TlNi₂S₂ [I4/mmm]; DFT-LDA; formation energy from the elements -0.4 eV per atom
AlGaInP₃(112̄0) slab [P3m1], 5.9 Å thick; DFT (PBEsol); nearest-neighbor distance averaged over all atoms 2.370 angstrom; slab thickness between the outermost nuclei 4.658 angstrom; shortest interatomic distance 2.319 angstrom
TiPBr [P3m1]; DFT-LDA (remark: doubtful: it includes the strain energy of another functional's geometry); formation energy from the elements -1.0 eV per atom
RuIrO4 [Cmmm], N substituting for O (next to 2 Ir and 1 Ru), under -1.5% of biaxial strain in the (100) plane ({110} on the underlying tetragonal axes), 1 in 16; DFT (PBEsol); lattice constant a 6.232 angstrom; lattice parameter b 6.383 angstrom; c lattice constant 3.087 angstrom; average distance from the impurity site to the 3 nearest atoms 1.908 angstrom; relative change in volume per atom 0.090 %
α-platinic oxide [P6₃mc], free-standing 2D crystal, number of layers: 1; PBE0@PBE; computed E_g 4.0 eV [observed: PtO2 (P-3m1): band gap 1.8 eV (nanostructure, quoted from Jin et al.)]
AgLiF₂(100) slab [Pmn2₁], 9.4 Å thick; DFT-LDA; computed direct gap E_g,dir 1.502 eV
TaNbN2 [Imm2], (100) surface, 10.1 Å film; DFT-LDA; E_vac − E_F 4.8 eV
IrNi(110) slab [P4/mmm], 7.5 Å thick; DFT (PBE); mean density of states in a window of roughly ±0.2 eV centred on E_F 1.758 states/eV per atom
TiZrN(010) slab [Cmmm], 11.5 Å thick; DFT (PBE); mean density of states in a window of roughly ±0.2 eV centred on E_F 0.906 states/eV per atom
SnHfO₄ [P2₁/c]; r2SCAN meta-GGA; lattice constant a 5.777 angstrom; lattice parameter b 4.790 angstrom; c lattice constant 5.763 angstrom; density 8.128 g cm⁻³; nearest-neighbor distance averaged over all atoms 2.064 angstrom; conventional unit cell angle β 112.2 deg
ZnHg₆SeTe₆ [R3m], P_Te center (site 3 of 6), dopant: P, 16.7%; DFT-LDA; computed electronic gap between occupied and empty levels 0.000 eV
AuNaTe(112̄0) slab [P6₃/mmc], 9.4 Å thick; PBE+D4 (remark: doubtful: it includes the strain energy of another functional's geometry); surface energy 0.3 J m-2
Al₃Ga₃P₅As [P1], neutral Pᵢ center, supercell of 24 atoms; DFT (PBE); largest displacement of a host atom 0.740 angstrom
magnesium metastannate (MgSnO₃) [R3m], at a (0001) biaxial strain of +2%, indices referred to the ordered structure's axes; HSE06 hybrid DFT; computed largest energy gap near the Fermi level 0.955 eV; computed electronic gap between occupied and empty levels 0.955 eV [observed: MgSnO3 (phase not stated): optical gap 3.38 eV (film, direct allowed, spray-deposited from 1:1 Mg:Sn solution, annealed at 500 C, Tauc plot)]
MgZnO2 [P3m1], neutral Mg interstitial, under +2% of biaxial strain in the (0001) plane, 36-atom cell; HSE06+D3(BJ)-ATM; computed largest energy gap near the Fermi level 2.274 eV; computed electronic gap between occupied and empty levels 1.459 eV [observed: Mg0.5Zn0.5O (alloy): band gap 4.5 eV (film)]
SOD-magnesium monoxide, Sb_Mg center, 1 of 12 replaced; DFT (PBE); computed largest energy gap near the Fermi level 1.747 eV; computed electronic gap between occupied and empty levels 0.000 eV [observed: undoped MgO (Fm-3m): band gap 7.83 eV]
Ga₂TeSe [Cm], free-standing 2D crystal, 4-layer stack; DFT-LDA (remark: doubtful); conduction band minimum below the vacuum level 4.9 eV
NiCo(001) slab [Fd3̄m], 6.9 Å thick; rev-vdW-DF2 (remark: doubtful); magnetic moment per atom 1.2 μ_B/atom
Pb₃STe₂ [I4/mmm]; DFT (PBEsol) (remark: without LO-TO splitting); maximum zone-center phonon frequency (no LO-TO splitting) 174 cm^-1
beta-bismuth tetratitanate, neutral v_Bi center, 34 atoms per supercell, pure elements as reference; SevenNet-l3i5 (machine-learned potential); E_form 5.8 eV
PtSnSe₂S₂, free-standing 2D crystal; PBE0@PBE; ionization potential 6.3 eV
LiSbS₂ [C2/c]; mBJ (remark: doubtful: the k-mesh, or the interpolation on it, may be too coarse); computed electronic gap between occupied and empty levels 0.000 eV
B1 indium mononitride(001) slab, 9.4 Å thick; DFT (PBE); nearest-neighbor distance averaged over all atoms 2.332 angstrom; slab thickness between the outermost nuclei 7.029 angstrom; shortest interatomic distance 2.331 angstrom
silicon(IV) oxide (SiO₂), thin film exposing the (100) face, thickness: approx. 8 Å; DFT (PBE); ionization potential 8.6 eV